Calculated properties

Crystal, Space group, Case, Method, Remark, Result, experiment
AgAl3, No. 221, -, r²SCAN, -, DOS within ~0.2 eV of EF 0.323 states/eV per atom, -
MgZnSe2, P3m1, -, GGA-PBEsol, -, incompressibility 55 GPa, -
GePtZr, No. 216, -, PW91, -, formation energy -1.02 eV per atom, -
Mo, -, +1% axial strain in the [111] direction, GGA-PBE, -, basal-plane resistivity scaling figure of merit (ρ0λ) 5.944 10⁻¹⁶ Ω m²; ρλ product along [001] 5.885 10⁻¹⁶ Ω m², -
tetragonal F2Mg, -, external pressure of 6 GPa, GW (G0W0@PBE), -, theoretical band-gap energy 11.82 eV, F2Mg (P42/mnm) at ambient pressure: band gap 12.0 eV
KS2Ti, No. 164, -, WC, -, elastic stiffness constant C13 38.66 GPa; elastic stiffness constant C33 147.3 GPa; elastic stiffness constant C44 38.75 GPa; Poisson's ratio (Hill) 0.254; longitudinal sound velocity vl (polycrystalline) 6.164 km s⁻¹; polycrystalline transverse sound velocity 3.541 km s⁻¹, -
B2NAs, P-4m2, -2% biaxial strain in the (001) plane, r²SCAN, -, perpendicular strain ε⊥ along the (001) normal 0.851 %, -
cadmoselite (CdSe), -, -1% equibiaxial strain in (0001), r²SCAN+rVV10, -, electron effective mass m* 0.10 m0, unstrained CdSe (P63mc): electron mass 0.13 m_e (at Γ)
TaN, P-62m, at 3 GPa, GGA-PBEsol, -, relative volume variation -0.892 %, -
NaTlS2, R-3m, -, DFT-LDA, -, volume per atom 21.1 Å3/atom, -
Li2ZnGe, F-43m, -, PET-OMAD-S (machine-learned potential), without LO-TO splitting, highest Γ-point phonon frequency 374 cm-1, -
Ir3Zr, No. 221, constrained to the TaIr3 lattice, SCAN, -, DOS within ~0.2 eV of EF 0.576 states/eV per atom; avg. Fermi velocity vF 5.846 10⁵ m/s, -
akimotoite (MgO3Si), -, -, GGA-PBEsol, -, cell length a 4.748 Å; c 13.58 Å; ρ_calc 3.773 g/cm3; average nearest-neighbor distance 1.818 Å, "a = 4.722, c = 13.56 Å (ilmenite, hexagonal setting, powder X-ray diffraction), density 3.795 g/cm³ (ilmenite structure, 298 K)"
GaN, -, constrained to the AlN lattice, SCAN, -, theoretical lowest direct bandgap 3.034 eV, "unstrained GaN (2H, P63mc): band gap 3.39 eV (direct)"
epsilon-ZrH2, I4/mmm, at 10 GPa, PET-OMAD-S (machine-learned potential), -, elastic stiffness constant C44 36.07 GPa; Poisson's ratio (Hill) 0.400; longitudinal sound velocity vl (polycrystalline) 5.885 km s⁻¹; polycrystalline transverse sound velocity 2.402 km s⁻¹; ΘD (elastic) 398.8 K, -
rock-salt PbS, -, -, GGA-PBE, -, G_VRH 30.34 GPa; E_VRH 76.46 GPa; elastic stiffness constant C11 125.7 GPa; elastic stiffness constant C12 16.86 GPa; elastic stiffness constant C44 20.08 GPa; ω_max(Γ) of the simulation cell 107.9 cm-1, "shear modulus 27.9 GPa (isotropic average of measured elastic constants), Young's modulus 70.2 GPa (300 K, from measured sound speeds, ultrasonic pulse-echo), C11 127 GPa (galena, single crystal, 298 K), C12 29.8 GPa (300 K), C44 25 GPa (single crystal)"
rock-salt BrRb, No. 225, -, GGA-PBE, -, Poisson's ratio (Hill) 0.274; longitudinal sound velocity vl (polycrystalline) 2.529 km s⁻¹; polycrystalline transverse sound velocity 1.411 km s⁻¹; ΘD (elastic) 133.2 K, "Poisson's ratio 0.298 (rock salt, single crystal, 295 K, Hill average of single-crystal constants, ultrasonic pulse), longitudinal speed of sound 2.58 km/s (B1, polycrystal), transverse speed of sound 1.4 km/s (at 298 K), Debye temperature 136 K (NaCl structure, 298 K, from elastic constants)"
wurtzite InN, P63mc, +1.5% biaxial strain in the (0001) plane, GGA-PBE, -, strain energy Es 4.867 meV per atom; avg. in-plane stress (+ = tension) 3.436 GPa, -
CN2Pb, No. 166, constrained to the CaCN2 lattice, PBE0@PBE, -, theoretical band-gap energy 1.85 eV, -
B2 AuMg, -, -, MACE-MPA-0 (machine-learned potential), -, volume per atom 18.0 Å3/atom, volume 17.31 Å³/atom (diffraction)
ordered Mg0.5Cd0.5S, No. 115, "(001) plane strained biaxially by +3%, remaining dimensions unchanged", GW (G0W0@PBE), -, theoretical band-gap energy 3.12 eV, -
Cs2I6Te, No. 225, external pressure of 0.5 GPa, r²SCAN, without LO-TO splitting, highest Γ-point phonon frequency 160 cm-1, -
HfWRuC, P-6m2, -, PET-OMAD-S (machine-learned potential), -, G_VRH 101.2 GPa; E_VRH 267.3 GPa; elastic stiffness constant C11 408.7 GPa; elastic stiffness constant C12 144.7 GPa; elastic stiffness constant C13 170.0 GPa; elastic stiffness constant C33 466.9 GPa, -
3C-CSi, -, -1.2% axial strain in the [110] direction, GFN1-xTB (tight binding), -, electron effective mass m* 0.43 m0, "unstrained CSi (zincblende, F-43m): electron mass 0.31 m_e"
ordered Ge0.5Si0.5C, No. 115, +0.5% axial strain in the [001] direction, GFN1-xTB (tight binding), -, theoretical lowest direct bandgap 3.158 eV, -
OZn, -, +2.25% equibiaxial strain in (0001), GGA-PBEsol, -, cell length a 3.304 Å; c 5.089 Å; ρ_calc 5.617 g/cm3; average nearest-neighbor distance 1.986 Å; shortest Zn nearest-neighbour distance 1.986 Å; longest Zn–X distance (X = first-shell neighbor) 1.992 Å, "unstrained OZn (wurtzite, P63mc): a = 3.249, c = 5.205 Å (synthetic); unstrained OZn (zincite, P63mc): density 5.67 g/cm³"
MoPd3, No. 139, -, r²SCAN, -, ΘD (elastic) 387.9 K, -
rutile IrO2, -, +2.4% equibiaxial strain in (001), GGA-PBEsol, -, phonon-limited in-plane resistivity ρab at 300 K 8.141 μΩ-cm; phonon resistivity ρph parallel to c at T = 300 K 14.22 μΩ-cm; electron-phonon coupling strength λ 0.168; electron mean free path at 300 K 13.92 nm, "unstrained IrO2 (rutile, P42/mnm): resistivity 28 μΩ cm (single crystal, in the basal plane, 300 K, resistivity), resistivity 49 μΩ cm (single crystal, along c, 300 K, resistivity)"
Zr2As2S, P-3m1, -, PET-MAD-S 1.6 (machine-learned potential), -, volume per atom 22.1 Å3/atom, -
In3AlN4, R-3m, -, PET-OMat-S (machine-learned potential), -, formation energy -0.02 eV per atom, -
cubic BaCl2, -, -, rSCAN, -, G_VRH 12.96 GPa; E_VRH 34.32 GPa; elastic stiffness constant C11 55.56 GPa; elastic stiffness constant C12 21.08 GPa; elastic stiffness constant C44 10.69 GPa, -
Cu2La, No. 191, -, GGA-PBEsol, -, DOS within ~0.2 eV of EF 0.606 states/eV per atom; avg. Fermi velocity vF 5.452 10⁵ m/s; G_VRH 20.15 GPa; E_VRH 55.54 GPa; elastic stiffness constant C11 118.4 GPa; elastic stiffness constant C12 86.81 GPa, -